{"formula": "Pd₂TaGe₃", "sg": "Pbam, #55", "xc": "r2SCAN meta-GGA", "cell volume per atom [Å³ per atom]": 17}
{"formula": "Ti₈C₃N₂", "sg": "C2/m, #12", "xc": "r2SCAN meta-GGA", "cell volume per atom [Å³ per atom]": 12}
{"formula": "Al2Sn3N4", "sg": "R3m", "xc": "r2SCAN+rVV10", "cell volume per atom [Å³ per atom]": 14}
{"formula": "Ga₅NiSr₂Si", "sg": "Pmma, #51", "xc": "r2SCAN meta-GGA", "cell volume per atom [Å³ per atom]": 21}
{"formula": "Nb₁₂CrO₁₀", "sg": "P4/mmm, #123", "xc": "r2SCAN meta-GGA", "cell volume per atom [Å³ per atom]": 13}
{"formula": "SrTi11O20", "sg": "P-1", "xc": "r2SCAN+U", "cell volume per atom [Å³ per atom]": 11}
{"formula": "Nb₃F₂", "sg": "C2/m, #12", "case": "NSP calculation", "xc": "r2SCAN meta-GGA", "cell volume per atom [Å³ per atom]": 15}
{"formula": "ReHgO₃", "sg": "Pmmm, #47", "xc": "r2SCAN+rVV10", "cell volume per atom [Å³ per atom]": 15}
{"formula": "LaInGa2O6", "sg": "Pnma", "xc": "r2SCAN meta-GGA", "cell volume per atom [Å³ per atom]": 12}
{"formula": "bismuthinite (bismuth(III) sulfide)", "xc": "r2SCAN+rVV10", "cell volume per atom [Å³ per atom]": 27, "experiment": "volume = 24.91 Å³/atom (diffraction)"}
{"formula": "Re4Os5B", "sg": "P-6m2", "case": "no spin", "xc": "r2SCAN meta-GGA", "cell volume per atom [Å³ per atom]": 14}
{"formula": "W5O12", "sg": "P213", "xc": "r2SCAN+U", "cell volume per atom [Å³ per atom]": 19}
{"formula": "Ti3Ru4Sb2", "sg": "R3m", "xc": "r2SCAN meta-GGA", "cell volume per atom [Å³ per atom]": 16}
{"formula": "VMg₄O₅", "sg": "R3̄m, #166", "xc": "r2SCAN meta-GGA", "cell volume per atom [Å³ per atom]": 9}
{"formula": "GaZnCu₂", "sg": "Pmn2₁, #31", "case": "NSP calculation", "xc": "r2SCAN meta-GGA", "cell volume per atom [Å³ per atom]": 13}
{"formula": "Y₃S₅", "sg": "P2₁/c, #14", "xc": "r2SCAN+rVV10", "cell volume per atom [Å³ per atom]": 21}
{"formula": "TiGa₂MgO₆", "sg": "P2/c, #13", "xc": "r2SCAN+rVV10", "cell volume per atom [Å³ per atom]": 10}
{"formula": "Sc₂MnBaS₅", "sg": "Cmcm, #63", "xc": "r2SCAN+U+rVV10", "cell volume per atom [Å³ per atom]": 22}
{"formula": "VRhOF₄", "sg": "P1, #1", "xc": "r2SCAN+U", "cell volume per atom [Å³ per atom]": 12}
{"formula": "ZnAl2SnO5", "sg": "Cm", "xc": "r2SCAN+rVV10", "cell volume per atom [Å³ per atom]": 11}
{"formula": "CrNb9O7", "sg": "P4/mmm", "xc": "r2SCANh", "cell volume per atom [Å³ per atom]": 13}
{"formula": "HfGaN", "sg": "P3m1, #156", "xc": "r2SCAN meta-GGA", "cell volume per atom [Å³ per atom]": 14}
{"formula": "Ti₃N", "sg": "R3̄, #148", "xc": "r2SCAN meta-GGA", "cell volume per atom [Å³ per atom]": 14}
{"formula": "Sn₆Ag₃As", "sg": "P2/m, #10", "xc": "r2SCAN meta-GGA", "cell volume per atom [Å³ per atom]": 28}
{"formula": "Cs3Au3Bi2", "sg": "C2/m", "xc": "r2SCAN meta-GGA", "cell volume per atom [Å³ per atom]": 43}
{"formula": "TaY₂O₅", "sg": "C2/m, #12", "xc": "r2SCAN meta-GGA", "cell volume per atom [Å³ per atom]": 14}
{"formula": "Ru₃Ba₂O₉", "sg": "I23, #197", "xc": "r2SCAN meta-GGA", "cell volume per atom [Å³ per atom]": 15}
{"formula": "TiWC2", "sg": "P63/mmc", "xc": "r2SCAN meta-GGA", "cell volume per atom [Å³ per atom]": 10}
{"formula": "CoCuBi₂O₆", "sg": "P1, #1", "xc": "r2SCAN+U+rVV10", "cell volume per atom [Å³ per atom]": 13}
{"formula": "MgCoPdO3", "sg": "Imm2", "xc": "r2SCAN+U", "cell volume per atom [Å³ per atom]": 10}
{"formula": "PtSr₃N₂S₂", "sg": "Pm, #6", "xc": "r2SCAN meta-GGA", "cell volume per atom [Å³ per atom]": 25}
{"formula": "VRuAlO₅", "sg": "P2/c, #13", "xc": "r2SCAN+U", "cell volume per atom [Å³ per atom]": 10}